Task: estimate the HSE06 result for a neutral tellurium vacancy (VTe) (next to 2 Hg and 2 Mg) in MgHg₃Se₂Te₂ in #25 (32-atom cell).
Answer: calculated maximum bandgap in the neighbourhood of the Fermi energy 1.027 eV and calculated occupied-unoccupied gap 1.027 eV

Q: What does LAK give for a neutral Sc-on-Al antisite in ScGaAlN3 in Cmc21 (24-atom cell)?
A: The calculated maximum bandgap in the neighbourhood of the Fermi energy is 3.766 eV and the calculated occupied-unoccupied gap is 3.766 eV.

Task: estimate the CAM-B3LYP result for a neutral tellurium-on-titanium antisite (TeTi) in CsTiTe₂ in #15 (32-atom cell).
Answer: calculated maximum bandgap in the neighbourhood of the Fermi energy 4.131 eV, calculated occupied-unoccupied gap 4.131 eV, total spin magnetic moment of the cell 4 μB and maximum local spin moment 0.970 μB

Q: What does r2SCAN give for a neutral chromium vacancy (VCr) in CuCrS₂ in #160 (28-atom cell) (remark: doubtful: the moment doesn't fit the electron count, so bands are partly filled on this k-mesh)?
A: The calculated maximum bandgap in the neighbourhood of the Fermi energy is 0.545 eV and the calculated occupied-unoccupied gap is 0.000 eV.
Experimentally, CuCrS2 (R3m) has a band gap of 0.83 eV (nanostructure, UV-vis-NIR absorption).

Task: estimate the HSE06 result for a beryllium-for-magnesium substitution (BeMg) (site 1 of 2) in Mg₃Cd₃Zn₂S₈ in #81 (1 in 6).
Answer: calculated maximum bandgap in the neighbourhood of the Fermi energy 3.185 eV and calculated occupied-unoccupied gap 3.185 eV

Q: What does DD-r2SCANH give for an antimony-for-tellurium substitution (SbTe) in NaInSeTe in #9 (1 in 8) (remark: doubtful)?
A: The calculated maximum bandgap in the neighbourhood of the Fermi energy is 1.801 eV.

Q: What does PBEsol give for a tellurium-for-gallium substitution (TeGa) (site 1 of 2) in hexagonal Ga₂S₃ (1 in 12)?
A: The calculated maximum bandgap in the neighbourhood of the Fermi energy is 0.343 eV and the calculated occupied-unoccupied gap is 0.000 eV.
As measured, undoped Ga2S3 (Cc) has a band gap of 2.8 eV.

Task: estimate the GW (G0W0 from r2SCAN) result for a nitrogen-for-oxygen substitution (NO) (site 1 of 3) in PbSnO₃ in #15 (1 in 24) (remark: doubtful).
Answer: calculated maximum bandgap in the neighbourhood of the Fermi energy 1.377 eV
Measurements on undoped PbSnO3 (Fd-3m) find a band gap of 2.8 eV (powder, UV-vis diffuse reflectance).

Q: What does HSE06 give for a phosphorus-for-selenium substitution (PSe) (next to 4 Zn) in HgZn₃Se₂Te₂ in #156 (1 in 8)?
A: The calculated maximum bandgap in the neighbourhood of the Fermi energy is 0.942 eV and the calculated occupied-unoccupied gap is 0.000 eV.

Task: estimate the CAM-B3LYP result for a gadolinium-for-bismuth substitution (GdBi) in GeBi₂Te₄ in #166 (1 in 8).
Answer: calculated maximum bandgap in the neighbourhood of the Fermi energy 3.295 eV, calculated occupied-unoccupied gap 3.295 eV, total spin magnetic moment of the cell 7 μB and maximum local spin moment 7.062 μB
In experiments on undoped GeBi2Te4 (R-3m), the band gap is 0.18 eV.

Task: estimate the LAK result for an indium-for-lead substitution (InPb) in AgPb₂ClBr₄ in #12 (1 in 6).
Answer: calculated maximum bandgap in the neighbourhood of the Fermi energy 1.162 eV and calculated occupied-unoccupied gap 0.733 eV

Task: estimate the HSE06 result for a germanium-for-oxygen substitution (GeO) in zircon-type HfSiO₄ (1 in 24) (remark: doubtful).
Answer: calculated maximum bandgap in the neighbourhood of the Fermi energy 2.292 eV
Experimentally, undoped HfSiO4 (amorphous) has a band gap of 6.0 eV.

Task: estimate the HSE06 result for zincblende BeSe in #216.
Answer: calculated maximum bandgap in the neighbourhood of the Fermi energy 3.490 eV and calculated occupied-unoccupied gap 3.490 eV
In experiments on it, the band gap is 4.0 eV.

Q: What does DD-r2SCANH give for S substituting for O in CaWO4 in C2/c (1 in 16)?
A: The calculated maximum bandgap in the neighbourhood of the Fermi energy is 5.031 eV and the calculated occupied-unoccupied gap is 5.031 eV.

Task: estimate the PBE0+SOC result for a selenium-for-tellurium substitution (SeTe) (next to 3 Hg and 1 Zn) in HgZnTe₂ in #31 (1 in 16).
Answer: calculated maximum bandgap in the neighbourhood of the Fermi energy 1.179 eV and calculated occupied-unoccupied gap 1.179 eV

Q: What does LDA give for a neutral gallium vacancy (VGa) (site 2 of 3) in Ga₇P₆As in #146 (28-atom cell)?
A: The calculated maximum bandgap in the neighbourhood of the Fermi energy is 1.224 eV and the calculated occupied-unoccupied gap is 0.000 eV.